* fcc gold: r2SCAN mean atomic volume 17.5 Å³ per atom [experiment: volume 16.88 Å³/atom (293 K, diffraction)]
* PbSiS2Se2 (space group C2, No. 5): LDA (remark: doubtful: it relaxed to a cell whose proportions differ from the given one's by over 8%) mean atomic volume 25.1 Å³ per atom
* Zn2MgCu3Ir6 (space group Cmm2, No. 35): HSE06 mean atomic volume 13.8 Å³ per atom
* GdScO3 (gadolinium scandate) (space group Pnma, No. 62), +1% uniaxial strain along [100]: HSE06 mean atomic volume 12.5 Å³ per atom [experiment: unstrained GdScO3 (Pnma): volume 12.47 Å³/atom (diffraction)]